First-principles data

PBEsol run on Ti2Al3Ir3 (R-3m) finished: formation energy = -0.67 eV per atom
MACE-MPA-0 (machine-learned potential) run on Mg5Zr3 (I4/mmm) finished: lowest optical phonon at the zone centre (negative if imaginary) = 105.7 cm⁻¹
r2SCAN+D3(BJ) run on Ga2SnI6 (R3) (remark: doubtful) finished: mean electron effective mass = 0.87 electron masses
HSE06 run on Ti2Co3NiAl10 (Amm2) finished: density of states within about 0.4 eV of the Fermi level = 0.285 states/eV per atom
HSE06+D3(BJ) run on C6H14O5 (C2), under an applied pressure of 6 GPa finished: calculated band gap = 7.82 eV
r2SCAN+rVV10 run on Mn3Si (trimanganese silicide) (Pm-3m), lattice parameters set to Mn3Ge values finished: net magnetic moment = 2.33 μB per atom
optPBE-vdW run on InAlSe2 (P4/mmm) finished: density of states within about 0.2 eV of the Fermi level = 0.480 states/eV per atom, mean Fermi velocity = 7.760 10⁵ m/s
HSE06 run on thortveitite (Sc2Si2O7) (C2/m), at 3 GPa finished: volume = 11.3 Å³ per atom [experiment: Sc2Si2O7 (C2/m) at ambient pressure: volume 11.47 Å³/atom (diffraction)]
PET-OMat-S (machine-learned potential) run on VPd5Si (P4/mmm), lattice parameters set to TiPd5Si values finished: elastic constant C44 = 77.37 GPa, Poisson's ratio (Hill average) = 0.317, longitudinal speed of sound in a polycrystal = 5.071 km/s, transverse speed of sound in a polycrystal = 2.625 km/s, elastic Debye temperature = 352.7 K
WC run on RbBaP (F-43m) (remark: doubtful) finished: hole mass (harmonic mean over directions) = 1.178 m_e
mBJ run on GeSi2O6 (C222), -0.8% biaxial strain in the (001) plane finished: mean electron effective mass = 0.66 electron masses
SevenNet-l3i5 (machine-learned potential) run on PdPt3Al8 (Pm-3m) finished: bulk modulus = 127 GPa
PET-OMat-S (machine-learned potential) run on NbSnPtS6 (P3m1) (remark: doubtful: it includes the strain energy of another functional's geometry) finished: formation energy = -0.55 eV per atom
revTPSS run on Cu2InBSe4 (Aem2) (remark: doubtful: it includes the strain energy of another functional's geometry) finished: formation energy = -0.15 eV per atom
GAM run on DyAgCu3Au (R3m) (remark: doubtful) finished: density of states within about 0.2 eV of the Fermi level = 1.837 states/eV per atom
GW (G0W0@r2SCAN) run on Na4KI5 (R-3m), on the lattice of Na4AgI5 finished: calculated smallest direct gap = 6.103 eV
SevenNet-l3i5 (machine-learned potential) run on CdMg3O4 (R-3m) finished: shear modulus (Hill average) = 77.79 GPa, Young's modulus (Hill average) = 198.3 GPa, elastic constant C11 = 255.4 GPa, elastic constant C12 = 91.26 GPa, elastic constant C13 = 84.42 GPa, elastic constant C33 = 287.9 GPa
evGW0@r2SCAN run on NO (P21/c) finished: calculated band gap = 7.74 eV
PET-OMat-S (machine-learned potential) run on Ba2Cu2Cr2TeS5 (Pm) finished: shear modulus (Hill average) = 29.73 GPa, Young's modulus (Hill average) = 75.80 GPa, Poisson's ratio (Hill average) = 0.275, longitudinal speed of sound in a polycrystal = 4.408 km/s, transverse speed of sound in a polycrystal = 2.456 km/s, elastic Debye temperature = 289.3 K
LDA run on TiCo4Pt (F-43m), -1% (111) biaxial strain finished: volume = 11.4 Å³ per atom
PET-OMat-S (machine-learned potential) run on PtBr2 (Pa-3), on the lattice of PdBr2 finished: elastic constant C11 = -180.9 GPa, elastic constant C12 = 192.2 GPa, elastic constant C44 = -6.44 GPa
PET-OMat-S (machine-learned potential) run on RuPt2NiAl4 (Cmmm), +2% (010) biaxial strain finished: volume = 13.8 Å³ per atom
r2SCAN run on Pb2SeS (P-4m2), lattice parameters set to Hg2SeS values finished: calculated band gap = 0.00 eV [experiment: unstrained PbS0.5Se0.5 (alloy, Fm-3m): band gap 0.33 eV (300 K)]
r2SCAN run on Lu2WMo (P4mm), -2% biaxial strain in the (100) plane finished: volume = 20.9 Å³ per atom